r²SCAN predicts that Ag2HgSe3SnTe (Cm, no. 8) has a volume of 29.5 Å³/atom.
HSE gives CsPt4O8 (R-3m) a volume of 18.5 Å³/atom.
r²SCAN predicts that CuGaMg2Se4 (I-4, no. 82) has a volume of 24.0 Å³/atom.
r²SCAN predicts that chalcopyrite GaLiSe2 has a volume of 23.3 Å³/atom. In the lab, GaLiSe2 (Pna21) shows a volume of 22.98 Å³/atom (diffraction).
r²SCAN+rVV10 predicts that GeSbTe3 (R-3) has a volume of 32.7 Å³/atom.
r²SCAN+rVV10 predicts that lithium niobite (LiNbO2) has a volume of 9.4 Å³/atom. In the lab, it shows a volume of 9.66 Å³/atom (diffraction).
rev-vdW-DF2 gives FOTi (Pmmn, no. 59) a volume of 11.6 Å³/atom.
r²SCAN predicts that AuCrSe2 (R3m, no. 160) has a volume of 21.0 Å³/atom.
r²SCAN predicts that Sc3Te2Se2 (C2/m) has a volume of 26.1 Å³/atom.
r²SCAN predicts that Al3CuMn2 (Cmmm, no. 65) has a volume of 13.5 Å³/atom.
HSE gives InKTe2 (I4/mcm, no. 140) a volume of 35.4 Å³/atom. Measurements on it find a volume of 33.78 Å³/atom (296 K, diffraction).
r²SCAN gives Ga4PtSi2Tb2 (I4/mmm, no. 139) a volume of 19.1 Å³/atom.
r²SCAN+rVV10 predicts that Bi4Te5S (Cm) has a volume of 33.8 Å³/atom.
GGA-PBEsol gives CaCu2Si2 (I4/mmm, no. 139) a volume of 15.7 Å³/atom. Measurements on it find a volume of 16.32 Å³/atom (diffraction).
OFR2 gives Fe3GaC (Pm-3m) a volume of 10.6 Å³/atom.
r²SCAN gives Co7Pd6 (R-3m, no. 166) a volume of 12.9 Å³/atom.
r²SCAN gives BZr2 (R-3m, no. 166) a volume of 17.0 Å³/atom.
r²SCAN predicts that BaF4Na2 (Pnma, no. 62) (no spin) has a volume of 15.1 Å³/atom.
r²SCAN gives Ti2Zr (P6/mmm, no. 191) a volume of 19.6 Å³/atom.
r²SCAN predicts that Sr3RhN3 (P63/m) has a volume of 19.3 Å³/atom.
optB86b-vdW gives N2OSi2 (Cmc21, no. 36) a volume of 12.0 Å³/atom. In the lab, it shows a volume of 11.81 Å³/atom (diffraction).
r²SCAN predicts that Al3Mg2Zn (P63/mmc, no. 194) has a volume of 17.8 Å³/atom.
r²SCAN gives HfK2Te3 (C2/m, no. 12) a volume of 35.2 Å³/atom.
PBE0 predicts that behierite (BO4Ta) has a volume of 8.8 Å³/atom. In the lab, it shows a volume of 8.82 Å³/atom (diffraction).
r²SCAN gives Sc3ZnGa3 (C2/m) a volume of 18.8 Å³/atom.
r²SCAN gives HgS3Sn (P21/m, no. 11) a volume of 24.4 Å³/atom.
r²SCAN gives C6TiV5 (C2/m, no. 12) a volume of 9.1 Å³/atom.
r²SCAN gives Na2CrO4 (Cmcm) a volume of 13.4 Å³/atom. In the lab, it shows a volume of 13.84 Å³/atom (diffraction).
r²SCAN+U predicts that CuF4Na2 (P21/c, no. 14) has a volume of 12.0 Å³/atom. As measured, CuF4Na2 (P21/c) has a volume of 12.26 Å³/atom (diffraction).
r²SCAN gives B2 ScZn (Pm-3m, no. 221) a volume of 18.5 Å³/atom. When ScZn (Pm-3m) is measured, the volume is 18.80 Å³/atom (diffraction).
r²SCAN gives GeMg6O8 (Fm-3m, no. 225) a volume of 9.8 Å³/atom.
r²SCAN gives LiLa2Ni4Ge3 (P4mm) a volume of 17.4 Å³/atom.